DFT results

| formula | space group | system | functional | remark | result | expt. |
|---|---|---|---|---|---|---|
| monoclinic Bi$_4$S$_3$ | C2/m, No. 12 | - | HSE06+D3(BJ) | - | computed band gap 0.00 eV | - |
| tetragonal AlAgCoTi | P4mm, No. 99 | neutral Co monovacancy (VCo), 32 atoms/cell | r²SCAN | doubtful | density of states within about 0.4 eV of the Fermi level 0.585 states/eV per atom; spin polarisation near the Fermi level 19.44 %; net spin moment of the cell 5.825 μB; largest spin moment on one atom 1.033 μB | - |
| RuRhNi2 | I-4m2 | - | PBEsol | - | bulk modulus 280 GPa | - |
| PbHfO3 | R-3c | - | HSE06 | - | density 10.47 g/cm³; mean distance to the nearest neighbour 2.175 Å; lattice constant a 5.804 Å; lattice constant c 14.15 Å; mean distance from Hf to its 6 nearest neighbours 2.075 Å | - |
| rhombohedral Zn$_2$Ir$_3$ | R$\bar{3}$m, No. 166 | - | PBEsol | - | lowest optical phonon at the zone centre (negative if imaginary) 44.84 cm⁻¹ | - |
| monoclinic ordered Ba$_{0.5}$Sr$_{0.5}$Tl$_2$S$_2$ | P2/m, No. 10 | - | rev-vdW-DF2 | - | hole mass (harmonic mean over directions) 0.366 m_e; energy of mixing from BaTl2S2 and SrTl2S2 in the R-3m structure 4.887 meV/atom | - |
| rhombohedral Al$_4$NiLaGe$_2$ | R$\bar{3}$m, No. 166 | neutral La monovacancy (VLa), 32 atoms/cell | HLE17 | - | density of states within about 0.4 eV of the Fermi level 0.439 states/eV per atom | - |
| cubic Ga$_2$CoIr | Fm$\bar{3}$m, No. 225 | Fe substituting for Ir (FeIr), sublattice concentration 1/8 | BEEF-vdW | - | density of states within about 0.4 eV of the Fermi level 0.495 states/eV per atom; spin polarisation near the Fermi level 6.76 %; largest spin moment on one atom 0.619 μB | - |
| rhombohedral Al$_2$InN$_3$ | R3, No. 146 | neutral N monovacancy (VN) (site 4 of 4), 24 atoms/cell | TASK | - | net spin moment of the cell 0.998 μB; largest spin moment on one atom 0.056 μB | - |
| monoclinic Bi$_2$Rh$_2$Sr | P2$_1$/m, No. 11 | (010) surface plane, 9.5-Å-thick slab | MS0 | doubtful: it includes the strain energy of another functional's geometry | surface energy 0.75 J/m2 | - |
| monoclinic silicon (Si) | P2$_1$/m, No. 11 | substitutional C dopant (CSi) (site 6 of 9), sublattice concentration 1/36 | PBEsol | - | computed widest gap near the Fermi level 0.323 eV; computed gap between filled and empty levels 0.323 eV | undoped Si (diamond cubic, Fd-3m): band gap 1.12 eV (300 K, absorptance spectroscopy with Tauc analysis) |
| orthorhombic nickel monosilicide (NiSi) | Pmmn, No. 59 | Fe substituting for Ni (FeNi), sublattice concentration 1/16 | PBEsol | - | substitution energy -0.09 eV | - |
| tetragonal ScCaSb | I4/mmm, No. 139 | - | SevenNet-0 (machine-learned potential) | - | shear modulus (Hill average) 16.69 GPa; Young's modulus (Hill average) 44.59 GPa; elastic constant C11 62.28 GPa; elastic constant C12 34.97 GPa; elastic constant C13 35.69 GPa; elastic constant C33 70.33 GPa | - |
| rhombohedral PtY$_8$Se$_3$S$_4$ | R$\bar{3}$m, No. 166 | neutral interstitial H (H$_{i}$), 32 atoms per supercell, pure elements as reference | PET-MAD-S 1.6 (machine-learned potential) | - | defect formation energy -0.13 eV | - |
| Fe2Pt3 | Fdd2 | (100) surface, 6.9 Å film | PBEsol | - | surface energy 1.74 J/m2 | - |
| BaYMn4P4 | P4/mmm | neutral P vacancy (4-fold site), 40-atom cell | PBEsol | - | density of states within about 0.4 eV of the Fermi level 0.695 states/eV per atom; spin polarisation near the Fermi level -22.06 %; net spin moment of the cell 26.85 μB; largest spin moment on one atom 2.173 μB | - |
| In2Al3As4Sb | I-4m2 | neutral Li interstitial, 30-atom cell, from the pure elements | PBEsol | - | defect formation energy 0.13 eV | - |
| trigonal potassium hexachloroniobate(IV) (K$_2$NbCl$_6$) | P$\bar{3}$m1, No. 164 | (10$\bar{1}$0) surface plane, 11.9-Å-thick slab | HISS+SOC | - | work function 4.31 eV | - |
| orthorhombic bismuth oxysulfide (Bi$_2$O$_2$S) | Pnnm, No. 58 | (001) surface plane, 9.5-Å-thick slab | HSE06 | - | computed smallest direct gap 1.352 eV | - |
| cubic PbTe$_2$ | Pa$\bar{3}$, No. 205 | (001) surface plane, 15.3-Å-thick slab | LDA | doubtful: it includes the strain energy of another functional's geometry | surface energy 0.24 J/m2 | - |
| Ta3W3S6SbTe5 | P31m | close pair | r²SCAN+D3(BJ) | - | lattice constant a 5.733 Å; lattice constant c 27.21 Å; shortest distance between the two Sb atoms 3.310 Å | - |
| tetragonal Al$_2$CuNb | P4/mmm, No. 123 | neutral Al monovacancy (VAl), 32 atoms/cell | r²SCAN | - | mean outward shift of the defect site's first shell of neighbours -0.022 Å; largest shift of a host atom 0.101 Å | - |
| A15 Mo$_3$Ge | Pm$\bar{3}$n, No. 223 | Co substituting for Mo (CoMo), sublattice concentration 1/24 | r²SCAN | - | lattice constant a 4.923 Å; mean distance from the doped site to its 14 nearest neighbours 2.843 Å; change in volume per atom -0.666 % | - |
| KICl2 | P63/mmc | (11-20) surface, 7.5 Å film | SevenNet-0 (machine-learned potential) | - | surface energy 0.09 J/m2 | - |
| hexagonal AuSrP | P6$_3$/mmc, No. 194 | Ni substituting for Au (NiAu), sublattice concentration 1/8 | LDA | doubtful: it includes the strain energy of another functional's geometry | substitution energy 0.05 eV | - |
| monoclinic ordered MoSSe$_{0.5}$Te$_{0.5}$ | Cm, No. 8 | - | LDA | - | hole mass (harmonic mean over directions) 1.117 m_e | - |
| rhombohedral ZrHf$_5$S$_3$ | R3, No. 146 | - | HSE06 | - | volume 19.4 Å³/atom | - |
| Hf4GeSi | P4/mcc | (101) surface, 6.1 Å film | HSE06 | - | density of states within about 0.2 eV of the Fermi level 0.507 states/eV per atom | - |
| cubic PtScRa$_2$O$_6$ | Fm$\bar{3}$m, No. 225 | Ir substituting for Pt (IrPt), sublattice concentration 1/4 | LDA | doubtful: the cells may be in different spin or electronic states, so their differences needn't come from the stated change | density of states within about 0.4 eV of the Fermi level 0.481 states/eV per atom | - |
| orthorhombic ordered LaPd$_2$In$_{0.5}$Al$_{1.5}$ | C222, No. 21 | neutral Al monovacancy (VAl) (5-fold site), 30 atoms/cell | OFR2 | - | density of states within about 0.4 eV of the Fermi level 0.638 states/eV per atom | - |
| tetragonal YLaCa$_2$ | P4mm, No. 99 | (110) surface plane, 7.9-Å-thick slab | r²SCAN+SOC | doubtful: it includes the strain energy of another functional's geometry | surface energy 0.66 J/m2 | - |
| rhombohedral ordered In$_{0.25}$Al$_{0.75}$P$_{0.75}$Sb$_{0.25}$ | R3m, No. 160 | (11$\bar{2}$0) surface plane, 10.1-Å-thick slab | r²SCAN | - | surface energy 0.72 J/m2 | - |